Computed values

Formula  Space group  System  Functional  Remark  Result  observed
monoclinic MgHgSe2  Cm  +2% biaxial strain in the (10-10) plane ({211} of the parent cubic lattice)  DFT-LDA  -  lattice constant a 7.205 Å; unit-cell parameter b 4.339 Å; c 7.317 Å  -
trigonal GeBiSb3Te7  P3m1  Ga(Ge) center, site fraction 1/4  rVV10  -  lattice constant a 4.393 Å; c 23.98 Å; average bond length at the dopant site (6 nearest neighbors) 3.084 Å; relative change in mean atomic volume -0.345 %  -
α-LiGaO2  R-3m  -  GGA-PBEsol  -  lattice constant a 2.916 Å; c 14.43 Å; mass density 5.094 g/cm3; avg. NN distance r_NN 2.038 Å; minimum nearest-neighbour distance 2.004 Å  a = 2.911, c = 14.466 Å (powder); LiGaO2 (orthorhombic, class 2mm, Pna21): density = 4.19 g/cm³
triclinic SnSi3CGe3  P1  -  GGA-PBE  -  lattice constant a 3.878 Å; unit-cell parameter b 6.630 Å; c 6.705 Å  -
ScCoRh  Imma  -  GGA-PBE  doubtful  lattice constant a 4.817 Å; unit-cell parameter b 5.246 Å; c 7.125 Å  -
cubic Ti3AlC  Pm-3m  -  GGA-PBEsol  -  lattice constant a 4.141 Å  a = 4.156 Å (powder)
Ta2NbC3  P-3m1  -  r2SCAN meta-GGA  -  lattice constant a 3.162 Å; c 7.752 Å  -
hexagonal Y2Nb2N4SeS  P-6m2  -  GGA-PBEsol  -  lattice constant a 3.654 Å; c 12.88 Å  -
rhombohedral ZnPtF6  R-3  Mn(Zn) center, site fraction 1/4  GGA-PBEsol  -  lattice constant a 5.045 Å; c 13.78 Å; average bond length at the dopant site (6 nearest neighbors) 2.003 Å; relative change in mean atomic volume 2.086 %  -
monoclinic WMoS2Se2  Cm  -  r²SCAN+D3(BJ)  -  lattice constant a 12.77 Å; unit-cell parameter b 3.235 Å; c 5.605 Å; mass density 7.273 g/cm3; avg. NN distance r_NN 2.443 Å; β (conventional cell) 98.42 deg  -
rhombohedral BiFeO3  -  Cd(Fe) center, site fraction 1/6  GGA-PBE  -  lattice constant a 5.665 Å; c 14.27 Å; average bond length at the dopant site (6 nearest neighbors) 2.295 Å; relative change in mean atomic volume 3.538 %  -
orthorhombic PdSeS  Pca21  P(S) center, 12.5% P-doped  rev-vdW-DF2  -  lattice constant a 6.910 Å; unit-cell parameter b 5.829 Å; c 5.770 Å; average bond length at the dopant site (3 nearest neighbors) 2.354 Å  -
orthorhombic InS  Pnnm  Sn(In) center, site fraction 1/16  r2SCAN meta-GGA  -  lattice constant a 4.587 Å; unit-cell parameter b 10.82 Å; c 3.966 Å; average bond length at the dopant site (4 nearest neighbors) 2.679 Å; relative change in mean atomic volume -0.958 %  -
scheelite-type LuVO4  I41/a  -  GGA-PBEsol  -  lattice constant a 4.958 Å; c 10.95 Å; mass density 7.154 g/cm3; avg. NN distance r_NN 1.821 Å; minimum nearest-neighbour distance 1.727 Å  LuVO4 (zircon type, I41/amd): density = 6.23 g/cm³
tetragonal Nb2Cr2CN  P4mm  -  GGA-PBEsol  -  lattice constant a 3.038 Å; c 7.217 Å  -
triclinic InGa4AlP6  P1  -  GGA-PBEsol  -  lattice constant a 3.885 Å; unit-cell parameter b 6.403 Å; c 10.30 Å  -